First-principles data

DFT (PBEsol) gives Cd2CaP2 (#164) (-0.8% uniaxial strain parallel to [11-20]) (remark: doubtful) an orientationally averaged electronic relative permittivity ε_r,∞ of 12.11 and a directionally averaged long-wavelength refractive index of 3.480.

GFN1-xTB (tight binding) predicts that MoNbS4 (#187) has a V/N of 17.0 Å^3/atom.

PBE0 predicts that 2H-tungsten diselenide (+0.75% biaxial strain parallel to (0001)) has a calculated E_g^dir of 2.748 eV. As measured, unstrained WSe2 (P63/mmc) has a smallest direct gap of 1.62 eV (spectroscopic ellipsometry).

DFT (PBE) predicts that Nb2Pd3S8 (#55) (-1.5% biaxial strain parallel to (001)) has a V/N of 21.0 Å^3/atom.